Computed values

cubic AgCu2Al (Fm-3m)
functional: PET-OMat-S (machine-learned potential)
lowest optical phonon at the zone centre (negative if imaginary): 137.4 cm⁻¹

FeGa3 (P42/mnm)
functional: DFT-PBEsol
electron effective mass: 0.89 m_e

monoclinic HfZrO4 (P21/c)
functional: vdW-DF-cx
computed smallest direct gap: 3.591 eV

Co3Ag (Pmmm), -3% biaxial strain in the (001) plane
functional: DFT-r2SCAN
density of states within about 0.2 eV of the Fermi level: 0.935 states/eV per atom
mean Fermi velocity: 3.093 10⁵ m/s
spin polarisation near the Fermi level: -73.27 %
largest spin moment on one atom: 1.875 μB

AgCuMn2Sb2 (P-4m2)
functional: DFT (LDA)
density of states within about 0.2 eV of the Fermi level: 0.609 states/eV per atom
largest spin moment on one atom: 3.308 μB

wurtzite InN (P63mc)
functional: SCAN
volume: 15.6 Å³/atom
experiment: volume = 15.39 Å³/atom (diffraction)

ReSSe, nanosheet, at the lattice parameters of WSSe
functional: DFT-PBEsol
work function: 4.28 eV

monoclinic MgMnZnN3 (Cc), ε_biax = +2.4% in the (100) plane
functional: DFT-PBE
lattice constant a: 9.529 Å
lattice constant b: 5.756 Å
lattice constant c: 5.305 Å
density: 4.261 g/cm³
mean distance to the nearest neighbour: 1.873 Å
shortest distance from Mg to its first shell of neighbours: 2.090 Å

h-BN, -2.4% uniaxial deformation along [1-100]
functional: DFT-r2SCAN
computed band gap: 4.18 eV
experiment: unstrained BN (hexagonal, P63/mmc): band gap = 6.4 eV (approximate)

cubic BaFeO3 (Pm-3m), applied [001]–[110] shear of +1.5%
functional: DFT-HSE06
magnetic moment: 0.80 μB/atom
experiment: unstrained BaFeO3 (cubic perovskite, Pm-3m): saturation moment per atom = 0.7 μB (powder, in a saturating field, magnetisation)

orthorhombic SrAl2Se4 (Cccm)
functional: rSCAN
remark: doubtful
hole mass (harmonic mean over directions): 0.728 m_e

monoclinic Pb8SSe4Te3 (Pm)
functional: DFT (LDA)
electron effective mass: 0.13 m_e